{"compound": "ZrTa4Co", "space_group": "P4/mmm", "method": "r2SCAN", "volume [Å³/atom]": 17.4}
{"compound": "PtNiS4", "space_group": "P2/m", "system": "isolated sheet, 2 layers thick", "method": "r²SCAN+D3(BJ)", "electron affinity [eV]": 5.65}
{"compound": "BaHOBr", "space_group": "Pnma", "system": "(010) surface, 4.3 Å film", "method": "LDA", "remark": "doubtful: it includes the strain energy of another functional's geometry", "surface energy [J/m2]": 0.40}
{"compound": "La6ZnBi2(10-10) surface", "space_group": "P-62m", "system": "film thickness 7.5 Å", "method": "HSE06", "computed band gap [eV]": 0.00}
{"compound": "Sr2Cu3NiAs4", "space_group": "P-4m2", "system": "neutral nickel on the copper site (4-fold site), periodic cell with 30 atoms", "method": "r2SCAN", "density of states within about 0.4 eV of the Fermi level [states/eV per atom]": 0.450}
{"compound": "Ta3Nb4Rh", "space_group": "P4/mmm", "method": "PBEsol", "bulk modulus [GPa]": 206}
{"compound": "Cu8Si", "space_group": "I4/mmm", "method": "HSE06", "density of states within about 0.2 eV of the Fermi level [states/eV per atom]": 0.213}
{"compound": "Mo2Se3Te", "space_group": "Pm", "experimental value": "Mo2Se3Te (alloy, P63/mmc): optical gap 1.42 eV (1 layer, photoluminescence peak)", "method": "rMS-RPBEl", "computed band gap [eV]": 0.00}
{"compound": "Ag4CdGe2S7", "space_group": "Cc", "system": "Ni substituting for Ag (site 4 of 4), 1 in 8", "method": "HSE06", "computed widest gap near the Fermi level [eV]": 1.377, "computed gap between filled and empty levels [eV]": 1.377, "net spin moment of the cell [μB]": 1, "largest spin moment on one atom [μB]": 0.939}
{"compound": "La4Fe3CoSn4N4", "space_group": "I-42m", "method": "HSE06", "largest spin moment on one atom [μB]": 2.823}
{"compound": "Y5SbBi4", "space_group": "Immm", "method": "SevenNet-l3i5 (machine-learned potential)", "lowest optical phonon at the zone centre (negative if imaginary) [cm⁻¹]": 32.06}
{"compound": "Ta2WCo9", "space_group": "P-3m1", "method": "PET-OMat-S (machine-learned potential)", "volume [Å³/atom]": 11.9}